DFT results

We ran GGA-PBEsol on Sr2CuZnN (P4/mmm) and found that its lowest Γ-point phonon frequency excluding acoustic modes (imaginary reported as negative) is 57.23 cm-1.
When coesite (silica) (under biaxial strain of +1% in the (010) plane) is calculated with PBEsol+D3(BJ), the theoretical E_gap is 5.66 eV. In experiments on unstrained SiO2 (amorphous, fused silica), the band gap is 9.0 eV (298 K).
We ran r²SCAN on cadmium germanium nitride (R-3m) and found that its heat of formation is 0.69 eV/atom.
We ran r²SCAN on TiCo4Ag3 (I4/mmm) (remark: doubtful) and found that its DOS near EF (about ±0.2 eV) is 0.508 states/eV per atom, its DOS spin polarization near EF is -43.83 %, its VRH shear modulus G is 56.93 GPa, its Young's modulus (Voigt–Reuss–Hill average) is 150.2 GPa, its second-order elastic constant C11 is 185.0 GPa and its second-order elastic constant C12 is 147.7 GPa.
We ran rVV10 on CuSnS3 (R-3) (-2.25% uniaxial deformation along [0001]) and found that its DOS near EF (about ±0.2 eV) is 0.843 states/eV per atom, its strain energy is 1.035 meV per atom and its σ (uniaxial, tension positive) is -0.667 GPa.
We ran HISS+SOC on KAuCl2 (P63/mmc) (remark: doubtful) and found that its harmonic average of the effective mass of holes over crystal directions is 3.996 m_0.
We ran optB88-vdW on BaSrCaAs2 (Cmc21) and found that its harmonic average of the effective mass of holes over crystal directions is 0.552 m_0.
When Co2FeAl (Fm-3m) (-1.2% uniaxial strain along [001]) is calculated with HSE, the net magnetization is 1.26 μB per atom. In experiments on unstrained Co2FeAl (Fm-3m), the saturation moment per atom is 1.35 μB (polycrystal, 4.2 K, SQUID magnetometry).
We ran GGA-PBEsol on YGaO3 (R32) and found that its bulk modulus K is 173 GPa.
We ran GGA-PBEsol on In3AlSb4 (Amm2) (remark: without LO-TO splitting) and found that its highest-frequency Γ mode without LO–TO splitting is 292 cm-1.
We ran GGA-PBEsol on Ni3Zn3Ge (R-3m) and found that its bulk modulus K is 149 GPa.
When Mg2Cd2TeS3 (Cm) is calculated with r²SCAN+D3(BJ) (remark: doubtful), the harmonic average of the effective mass of holes over crystal directions is 0.524 m_0.
We ran GAM on TiAuAl (P-6m2) and found that its atomic volume is 16.7 Å3/atom.
When MgHfIrAl (F-43m) is calculated with HSE, the lowest Γ-point phonon frequency excluding acoustic modes (imaginary reported as negative) is 118.1 cm-1.
We ran GGA-PBEsol on CaTlInBr4 (Cm) and found that its CBM effective mass is 0.52 m_0.
When Hg3SSe2 (P3m1) (-1.6% uniaxial deformation along [11-20]) is calculated with GGA-PBEsol, the strain energy is 0.808 meV per atom and the σ (uniaxial, tension positive) is -0.613 GPa.